compound & space group & case & functional & remark & result & observed \\
\hline
ReMoS$_{4}$ & P$\bar{6}$m2 & at p = 0.5 GPa & PBE+D3(BJ) & - & a-axis length 3.131 Å; cell length c 11.87 Å; ρ$_{calc}$ 6.763 g cm⁻³; mean NN distance 2.397 Å; smallest first-neighbour distance of sulfur 2.396 Å; longest S–neighbour distance in the first coordination sphere 2.397 Å & - \\
Si3GeO8 & C2 & - & MACE-MPA-0 (machine-learned potential) & - & E$_{form}$ -2.7 eV atom⁻¹ & - \\
ZrAs & Fm-3m & - & PBEsol & - & mean atomic volume 20 Å3/atom & ZrAs (P63/mmc): volume 20.16 Å³/atom (diffraction) \\
PdNi3Si4 & Pm & +2% biaxial strain in the (100) plane & PBE & - & a-axis length 5.209 Å; lattice parameter b 3.438 Å; cell length c 5.911 Å; ρ$_{calc}$ 6.194 g cm⁻³; mean NN distance 2.335 Å; smallest first-neighbour distance of silicon 2.269 Å & - \\
Al$_{2}$ScN$_{3}$ & P3m1 & - & PBEsol & - & ρ$_{calc}$ 3.333 g cm⁻³; mean NN distance 1.925 Å; a-axis length 3.193 Å; cell length c 7.953 Å; mean Sc-site bond distance (CN = 4) 2.047 Å & - \\
SiGe & R-3m & - & PBEsol & - & frequency of the lowest Γ-point optical mode (negative values denote imaginary frequencies) 83.09 cm^-1 & - \\
Ba-122 (Fe$_{2}$BaAs$_{2}$) & - & ε_[001] = -0.8%, uniaxial & PET-OMat-S (machine-learned potential) & - & mean atomic volume 20 Å3/atom & unstrained Fe2BaAs2 (I4/mmm): volume 20.43 Å³/atom (293 K, diffraction) \\
Cd$_{3}$SeTe$_{2}$ & P3m1 & ε_[0001] = -2.4%, uniaxial & bond-order (force field) & without LO-TO splitting & highest optical phonon frequency at Γ 211 cm^-1 & - \\
ordered Sn$_{0.25}$Si$_{0.75}$O$_{2}$ & C2/m & ε_[010] = -1%, uniaxial & PBEsol & - & total energy per atom referenced to zero strain 1.460 meV atom⁻¹; σ (uniaxial, tension positive) -5.072 GPa & - \\
wurtzite GaSb & P6$_{3}$mc & biaxial ε$_{∥}$ = +2%, (10$\bar{1}$0) plane & PET-OMat-S (machine-learned potential) & without LO-TO splitting & highest optical phonon frequency at Γ 204 cm^-1 & unstrained GaSb (zinc blende, F-43m): highest zone-centre phonon 225.6 cm⁻¹ (Raman scattering) \\
Ni$_{3}$MnO$_{4}$ & P2/m & - & PBEsol & - & average DOS within approximately ±0.4 eV of the Fermi level 0.415 states/eV per atom; largest local magnetic moment (spin contribution) 3.686 μB & - \\
Si2CGe & P3m1 & -3.6% uniaxial strain along [0001], other dimensions held & LDA (VWN) & - & average DOS within approximately ±0.2 eV of the Fermi level 0.201 states/eV per atom; Fermi velocity averaged over the Fermi surface 4.675 10⁵ m/s & - \\